Simulation summary

According to AM05, AlInCu2O4 (C2/m, monoclinic) has a me* of 0.52 m₀.
At the SevenNet-0 (machine-learned potential) level, sodium hexafluorophosphate (R-3, rhombohedral) (remark: without LO-TO splitting) shows a highest Γ-point phonon frequency of 759 cm^-1.
According to HSE, Al2YInN4 (P-42m, tetragonal) has a calculated minimum direct energy gap of 3.009 eV.
At the SevenNet-0 (machine-learned potential) level, Mo2WN3 (P-3m1, trigonal) (remark: without LO-TO splitting) shows a highest Γ-point phonon frequency of 710 cm^-1.
At the GGA-PBE level, Mg2PCl (R3m) (-2.4% biaxial strain in the (0001) plane) shows an atomic volume of 25.4 Å^3/atom.
At the PET-OMAD-S (machine-learned potential) level, WZrC (P3m1, trigonal) shows a C44 of 59.27 GPa, a Poisson's ratio νH in the Hill approximation of 0.339, a longitudinal sound velocity vl (polycrystalline) of 5.268 km s⁻¹, an isotropic aggregate VS of 2.598 km s⁻¹ and a Debye temperature from elastic wave velocities of 359.8 K.
At the GGA-PBE level, scrutinyite-type tin dioxide shows a ΔE relative to the rutile structure of 18.68 meV atom⁻¹.
According to GGA-PBE, Ge13Si3 (Cm, monoclinic) (uniaxial [010] strain of -1%) has a longest Si–neighbour distance in the first coordination sphere of 2.458 Å and an average strain perpendicular to the loading direction of 0.179 %.
According to r²SCAN, PbSnSSe (P4/mmm) has an atomic volume of 27.1 Å^3/atom.
According to MACE-MPA-0 (machine-learned potential), spinel VMg2O4 has an arithmetic mean of the Voigt and Reuss shear moduli of 74.23 GPa, a VRH Young's modulus of 192.1 GPa, a C11 of 232.7 GPa, a C12 of 117.0 GPa and a C44 of 87.71 GPa.
According to SCAN, cubic perovskite lead metagermanate (uniaxial [001] strain of +1%) has an atomic volume of 11.3 Å^3/atom. Measurements on unstrained PbGeO3 (R-3) find a volume of 17.08 Å³/atom (293 K, diffraction).
According to SCAN, AlIn7P6As2 (Pm, monoclinic) (remark: doubtful: it includes the strain energy of another functional's geometry) has an E_form of -0.38 eV atom⁻¹.